Calculated properties

formula  space group  case  method  remark  result  measured
orthorhombic Ti2NbAl3  Cmmm  -  HSE  without LO-TO splitting  ω_max(Γ) 328 1/cm  -
trigonal Cd3ZnS2Te2  P3m1  pressure: 1.5 GPa  PET-MAD-S 1.6 (machine-learned potential)  without LO-TO splitting  ω_max(Γ) 311 1/cm  -
AlB2-type VB2  P6/mmm  -  HISS  -  density of electronic states g(E) within roughly 0.4 eV on either side of the Fermi level 0.274 states/eV per atom  -
trigonal Sn3S5Te  P31m  -  rSCAN  doubtful: it includes the strain energy of another functional's geometry  formation enthalpy -0.42 eV/atom  -
β-ZnMoO4  -  biaxially strained by -4.5% in the (100) plane, cell otherwise fixed  r²SCAN  without LO-TO splitting  ω_max(Γ) 929 1/cm  unstrained ZnMoO4 (P2/c): highest zone-centre phonon = 878 cm⁻¹ (powder, FT-Raman)
Zr2N2Te  P63/mmc  -  r2SCAN-L  -  computed E_g 0.00 eV  -
tetragonal Y3Rh2Ag  P4/mmm  under biaxial strain of -1.5% in the (001) plane  r²SCAN  -  average in-plane stress (tensile positive) -2.300 GPa  -
HfSnPtSe6  R3  +1.2% biaxial strain in the (0001) plane  vdW-DF3-opt2  -  average volume per atom 24.7 A^3/atom  -
D022 VNi3  I4/mmm  -  BLYP  -  density of electronic states g(E) within roughly 0.2 eV on either side of the Fermi level 0.761 states/eV per atom; avg. Fermi velocity v_F 2.541 10⁵ m/s  -
tetragonal CaMgSe2  P4/mmm  -  r²SCAN  -  direction-averaged hole mass m_h (harmonic mean) 0.383 m0  -
monoclinic BaSrLu2Se6  Cm  lattice parameters set to BaSrSc2Se6 values  r²SCAN  -  lowest zone-centre optic mode frequency (negative when imaginary) 50.27 1/cm; relative permittivity ε_r (electronic contribution, averaged over directions) 6.199; n_∞ (orientational average) 2.490  -
tetragonal HgZn4Te5  I-4m2  pressure: 6 GPa  HSE  -  lowest zone-centre optic mode frequency (negative when imaginary) 18.45 1/cm  -